crystal & space group & system & experiment & theory & result \\
\hline
L12 CrNi3 & Pm-3m & - & - & HSE06 hybrid DFT & calculated band gap 0.00 eV \\
tetragonal V2SiSb3 & P-4m2 & - & - & GGA-PBEsol & density of states N(E) averaged over approximately EF ± 0.2 eV 0.594 states/eV per atom; Hill shear modulus 68.78 GPa; VRH-averaged elastic modulus E 172.9 GPa; C11 180.7 GPa; C12 106.6 GPa; C13 62.00 GPa \\
tetragonal Sb3O4Br & P4/mmm & - & - & r2SCAN meta-GGA & hole effective mass mh* harmonically averaged over directions 1.299 m_0; median photon energy hν for optical transitions 5.685 eV \\
ScGaN2 & Cm & +1% uniaxial strain along [010] & - & HSE06 hybrid DFT & unit-cell parameter a 11.35 angstrom; unit cell dimension b 3.417 angstrom; length of lattice vector c 6.050 angstrom; crystallographic density Dx 4.737 g/cm³; mean nearest-neighbour (NN) spacing 1.981 angstrom; shortest Sc nearest-neighbour distance 2.050 angstrom \\
tetragonal SiBr4 & I-42m & under 2 GPa & SiBr4 (cubic, Pa-3) at ambient pressure: density 3.292 g/cm³ (194 K) & HSE06+D3 & unit-cell parameter a 5.410 angstrom; length of lattice vector c 10.21 angstrom; crystallographic density Dx 3.864 g/cm³; mean nearest-neighbour (NN) spacing 2.181 angstrom; shortest Br nearest-neighbour distance 2.181 angstrom; distance from Br to its farthest first-shell neighbor 2.181 angstrom \\
Cd2SnO4 & Pbam & -1.2% biaxial strain in the (100) plane & Cd2SnO4 (Pbam): a = 5.546, b = 9.888, c = 3.193 Å (diffraction, on the paper's own axes) & HSE06 hybrid DFT & unit-cell parameter a 5.623 angstrom; unit cell dimension b 9.853 angstrom; length of lattice vector c 3.156 angstrom; crystallographic density Dx 7.741 g/cm³; mean nearest-neighbour (NN) spacing 2.123 angstrom; shortest Cd nearest-neighbour distance 2.274 angstrom \\
monoclinic Sc2Se2O6ClF & Pm & - & - & SevenNet-l3i5 (machine-learned potential) & elastic Debye temperature θD 308.1 K \\
monoclinic CsGeFBr2 & P2_1/m & - & - & WC & V/N 28.9 Å^3/atom \\